Computed values

| Crystal | Symmetry | System | Functional | Calculated smallest direct gap [eV] | lab value |
|---|---|---|---|---|---|
| RbKAl2Br8 | Cmmm | - | DFT (PBEsol) | 2.224 | - |
| ZrTiSnSe6 | - | atomically thin sheet, +2.4% biaxial strain in its plane | HSE06 hybrid DFT | 1.418 | - |
| Y3InGa2N6 | P3m1 | - | optB88-vdW | 0.983 | - |
| ordered W0.5Mo0.5S2 | - | atomically thin sheet | HSE06 hybrid DFT | 2.364 | - |
| InGaAlP3 | P3m1 | - | DFT (PBEsol) | 1.078 | - |
| CdGa2S4 | Fd-3m | - | HSE06 hybrid DFT | 2.757 | CdGa2S4 (I-4): smallest direct gap = 3.44 eV (optical absorption) |
| BN | F-43m | -0.8% biaxial strain in the (001) plane | GW (G₀W₀@PBE) | 10.99 | BN (hexagonal (layered), P63/mmc): smallest direct gap = 6.42 eV (film, 300 K, photocurrent excitation spectroscopy) |
| KCuCl2 | P4/mmm | on the lattice of AgCuCl2 | B3LYP | 3.788 | - |